Computed values

Task: estimate the PBEsol result for the (110) surface of Zr3RuO (space group Cmcm) (9.4 Å film).
Answer: surface energy γ 2.05 J m⁻²

Task: estimate the WC result for a neutral gallium vacancy (V(Ga)) (site 1 of 3) in La₂Rh₃AuGa₄ (space group P4̄m2) (30 atoms per supercell, pure elements as reference) (remark: doubtful: it includes the strain energy of another functional's geometry).
Answer: defect formation energy 1.42 eV

Q: What does optB86b-vdW give for a sheet of Hf4ZrS10 (space group C2/m) (2 layers)?
A: The E_vac − E_CBM is 5.34 eV.

Task: estimate the PET-OMat-S (machine-learned potential) result for a neutral sulfur vacancy (V(S)) (next to 3 Sc and 3 Zr) in Sc₂ZrS₃ (space group P6₃/mmc) (36 atoms per supercell, pure elements as reference).
Answer: defect formation energy 3.06 eV

Task: estimate the r²SCAN result for magnesium-site lithium (Li(Mg)) (site 1 of 5) in ordered Mg₀.₆₂₅Zn₀.₃₇₅O (space group P3m1) (on 1 of 15 sublattice sites).
Answer: maximum local spin moment 0.109 μB

Q: What does HSE06 give for titanium-site magnesium (Mg(Ti)) in TiPdSi (space group Pnma) (on 1 of 8 sublattice sites) (remark: doubtful: it includes the strain energy of another functional's geometry)?
A: The substitutional energy is 1.42 eV.

Q: What does MACE-MPA-0 (machine-learned potential) give for SrMg₂Au (space group Cmcm)?
A: The bulk modulus B_0 is 29 GPa.

Q: What does PBEsol give for BaMo₂O₆ (space group P3̄1m)?
A: The calculated E_g is 0.00 eV.

Task: estimate the HSE06+D3(BJ) result for a free-standing 2D crystal of ZrSnTe₄ (space group Cmc2₁) (1L nanosheet).
Answer: valence band maximum below the vacuum level 5.03 eV

Q: What does TASK give for ordered Mg₀.₅Cd₀.₅S (space group R3m)?
A: The calculated minimum direct energy gap is 3.381 eV.

Task: estimate the PBEsol result for CsPdCl3 (space group Ibam).
Answer: E_form -1.18 eV atom⁻¹

Q: What does DD-RSH-CAM give for a neutral sulfur vacancy (V(S)) in WSSe (space group Pnnm) (24 atoms per supercell)?
A: The calculated largest eigenvalue gap in the neighborhood of the Fermi level is 1.002 eV and the calculated ε(lowest unoccupied) − ε(highest occupied) is 1.002 eV.
As measured, WSSe (P3m1) has an optical gap of 1.9 eV (film, 1 layer, 0 K, photoluminescence).

Q: What does r²SCAN give for nickel-site lithium (Li(Ni)) in PtNi₃ (space group P6₃/mmc) (on 1 of 18 sublattice sites)?
A: The substitutional energy is -0.54 eV.

Task: estimate the r²SCAN result for a neutral tellurium vacancy (Vac(Te)) (site 7 of 8) in ordered VW₀.₅Mo₀.₅Te₄ (space group P3m1) (48 atoms per supercell) (remark: doubtful: the moment doesn't fit the electron count, so bands are partly filled on this k-mesh).
Answer: net spin magnetisation per cell 5.778 μB and maximum local spin moment 1.754 μB

Q: What does HISS give for a (010)-oriented surface of blossite (Cu₂V₂O₇) (slab thickness = 15.2 Å) (remark: not the ground state)?
A: The maximum local spin moment is 0.803 μB.

Task: estimate the HISS result for the GdPdTl(101̄0) surface (space group P6̄2m) (slab thickness = 6.7 Å).
Answer: electronic density of states near the Fermi level (within about 0.2 eV) 0.627 states/eV per atom, degree of spin polarisation around E_F 25.29 % and maximum local spin moment 7.306 μB